{"compound": "HoSbTe", "space_group": "Cmcm", "method": "DFT-PBE", "remark": "4f moments left out", "net magnetization [μ_B/atom]": 0.0}
{"compound": "SrZnOS", "space_group": "P63mc", "method": "DFT-r2SCAN", "E_f [eV/atom]": -2.1}
{"compound": "crystal of silicon grown at 1100 °C with boron impurities at a density of 10^20.4 cm⁻³", "method": "VASP (PBEsol)", "log₁₀ of the free-hole density nh in cm⁻³": 20.40, "acceptor level measured from the valence-band edge [eV]": 0.0263, "log₁₀(compensating charge density/cm⁻³)": 13.15, "chemical potential excess over saturation [eV]": 0.133}
{"compound": "tetragonal TlCuS", "space_group": "P4/nmm", "experiment": "formation enthalpy -88.31 kJ/mol (298 K, EMF of cells with a Cu+ solid electrolyte)", "method": "HSE06+D3", "E_f [eV/atom]": -0.3}
{"compound": "tetragonal CsYNi₄As₄(001) slab", "space_group": "P4/nmm", "system": "spin polarisation off", "method": "DFT-r2SCAN", "surface energy per unit area [J/m^2]": 0.3}
{"compound": "GeO₂ incorporating 5% SnO₂ and 10^18.6 indium atoms per cm³, grown at 800 °C with anion share 1 under a hydrogen pressure of 10^−1 bar and subsequently heat-treated at 750 °C", "method": "VASP (PBEsol with hybrid band edges)", "remark": "hydrogen from H2 or its compound with the anion, whichever gives it the lower chemical potential", "acceptor level measured from the valence-band edge [eV]": 0.118}
{"compound": "tetragonal Ba₂As(101) slab", "space_group": "I4/mmm", "method": "r2SCAN+rVV10", "surface energy per unit area [J/m^2]": 0.5}
{"compound": "monoclinic Tl₂MgO₂Cl₄", "space_group": "C2/m", "method": "r2SCAN+rVV10", "density [g cm⁻³]": 5.46, "crystal binding energy relative to isolated atoms [eV/atom]": 3.31}
{"compound": "orthorhombic Ra₂P₂O₇", "space_group": "Pnma", "method": "DFT-r2SCAN", "mean atomic volume [Å³ per atom]": 18}
{"compound": "orthorhombic PdAl₁₂", "space_group": "Cmmm", "method": "DFT-r2SCAN", "E_f [eV/atom]": -0.1}
{"compound": "Ge: the Ge(001) surface with 1 Cl, 1 Ge, 1 S and 2 H added, structure 9474d8", "method": "Our DFT code (PBEsol)", "total energy change from the initial state [eV]": -2.16}
{"compound": "CsPd2P2", "space_group": "I4/mmm", "method": "DFT-PBE", "mean atomic volume [Å³ per atom]": 25}